CuAl2-type CrSb2 (I4/mcm): calculated and measured properties

Net moment
- calculated, GGA-PBEsol: 0.627 μB/atom
- calculated, r²SCAN: 0.781 μB/atom
- calculated, GGA-PBE: 0.688 μB/atom
- calculated, DFT-LDA: 0.638 μB/atom
- expt.: 0.4 μB (saturation moment per atom, saturation moment)